DFT results

At the r²SCAN+rVV10 level, Cu substituting for Rh (next to 7 Mg, 6 Rh and 1 V) in Mg3VRh4 (R-3m) (1 in 16) shows a density of states N(E) averaged over approximately EF ± 0.4 eV of 0.420 states/eV per atom.

At the DFT (r2SCAN) level, a neutral Al monovacancy (next to 4 Al, 2 Ru and 8 Ti) in Ti4TaRu3Al2 (#99) (40-atom cell) shows a density of states N(E) averaged over approximately EF ± 0.4 eV of 0.757 states/eV per atom.

At the DFT (r2SCAN) level, Sr3Pd2Sn3(010) surface (#12) (11.7 Å film) shows a surface energy per unit area of 1.05 J/m².

At the rSCAN level, a neutral As monovacancy (site 3 of 3) in Ga3Al4As7 (#146) (28-atom cell, from the pure elements) (remark: doubtful: it includes the strain energy of another functional's geometry) shows a ΔEf of 4.70 eV.

At the PBEsol+SOC level, a neutral U monovacancy in UVC2 (#62) (32-atom cell) (remark: doubtful: the average over energy may be far from the value at the Fermi level itself, and can even change the other way) shows a density of states N(E) averaged over approximately EF ± 0.4 eV of 1.012 states/eV per atom.

According to hybrid DFT (HSE06), Sc substituting for Nb in fergusonite YNbO4 (C2/c) (1 in 4) has a calculated max. energy gap near EF of 3.164 eV, a calculated energy gap between occupied and unoccupied states of 1.865 eV, a total spin magnetic moment of the cell of 2 Bohr magnetons and a maximum local spin moment of 0.806 Bohr magnetons. Experiment gives undoped YNbO4 (monoclinic fergusonite, C2/c) a band gap of 4.56 eV (powder, 300 K, diffuse reflectance).

According to DFT (LDA), a neutral interstitial O atom in Ga5N2As3 (#5) (30-atom cell, from the pure elements) (remark: doubtful: it includes the strain energy of another functional's geometry) has a ΔEf of -1.66 eV.

According to hybrid DFT (HSE06), CoRhPtAl4 (#12) has an enthalpy of formation of -0.84 eV/atom.

At the PET-OMAD-S+D3(BJ) (machine-learned potential) level, AgIn5Se8 (#111) shows a volume of 26.3 Å^3/atom. As measured, AgIn5Se8 (P-42m) has a volume of 27.86 Å³/atom (diffraction).

At the PET-OMat-S+D3(BJ) (machine-learned potential) level, a substitutional P impurity at the Te site (site 1 of 7) in ordered CdSe0.125Te0.875 (#156) (1 in 21) shows a substitutional energy of 1.12 eV.

At the DFT-PBEsol level, the (001) surface of TiV5W6 (Immm) (6.5 Å film) shows a calculated band gap Eg of 0.00 eV.

At the DFT-PBEsol level, CoSn2(101) surface (#140) (4.1 Å film) shows a density of states N(E) averaged over approximately EF ± 0.2 eV of 0.921 states/eV per atom, a spin polarization near EF of -37.67 % and a maximum local spin moment of 0.510 Bohr magnetons.